Lattice constant a: theory against experiment

Pd13Te3 (Fd-3m)
- calculated, r2SCAN: 12.79 Å
- measured: 12.668 Å (diffraction)

LuBi2O4Br (P4/mmm)
- calculated, PBEsol: 3.839 Å
- calculated, PBE: 3.872 Å
- measured: 3.841 Å (diffraction)

TmVO4 (I41/amd)
- calculated, PBE+U: 7.12 Å
- calculated, PBEsol: 7.054 Å
- calculated, PBE: 7.156 Å
- measured: 7.071 Å

ErMn6Ge6 (P6/mmm)
- calculated, PBE: 5.177 Å
- measured: 5.221 Å

LiNbO3-type LiOsO3 (R3c)
- calculated, PBEsol: 5.045 Å
- measured: 5.046 Å (10 K, neutron powder diffraction)

Dy7Co4InGe12 (P4/m)
- calculated, PBE: 10.38 Å
- measured: 10.352 Å (293 K, diffraction)

HgCoC4N4Se4 (I-4)
- calculated, HSE06: 11.34 Å
- calculated, PBEsol: 11.15 Å
- calculated, r2SCAN: 11.26 Å
- measured: 11.281 Å (213 K, diffraction)

FeN (P63/mmc)
- calculated, PBE: 2.734 Å
- measured: 2.757 Å (diffraction)
- measured: 2.8 Å (NiAs type, idealized composition, at 0.1 MPa after high-pressure synthesis, synchrotron X-ray diffraction)

CoFe2Si (Fm-3m)
- calculated, PBEsol: 5.515 Å
- measured: 5.64 Å (295 K, powder XRD with Si standard)

UIrSn (P-62m)
- calculated, PBEsol: 7.259 Å
- measured: 7.375 Å (Fe2P type, X-ray diffraction)

L12 Mn3Ge (Pm-3m)
- calculated, r2SCAN: 3.783 Å
- measured: 3.802 Å (powder, X-ray Rietveld refinement)

PrVO3 (Pm-3m)
- calculated, PBEsol: 3.804 Å
- measured: 3.89 Å (diffraction)